{"compound": "C10H4Br4N2", "space_group": "Cc", "system": "under 6 GPa pressure", "measured": "C10H4Br4N2 (Cc) at ambient pressure: volume = 15.21 Å³/atom (110 K, diffraction)", "method": "HSE06+D3(BJ)", "volume [Å³/atom]": 11.9}
{"compound": "CS14", "space_group": "R-3m", "method": "r2SCAN+D3(BJ)", "hole mass (harmonic mean over directions) [m_e]": 2.545, "median energy of the optical transitions [eV]": 5.697}
{"compound": "CaCr7O12", "space_group": "Im-3", "method": "r2SCAN", "reflectance at 589 nm [%]": 13.37, "refractive index at 589 nm": 2.147, "extinction coefficient at 589 nm": 0.091, "refractive index at 193 nm": 1.993, "extinction coefficient at 193 nm": 1.434}
{"compound": "CO2-III", "system": "[100] axis strained uniaxially by -1.2%", "measured": "unstrained CO2 (Pa-3): volume = 14.82 Å³/atom (150 K, diffraction)", "method": "rev-vdW-DF2", "volume [Å³/atom]": 14.2}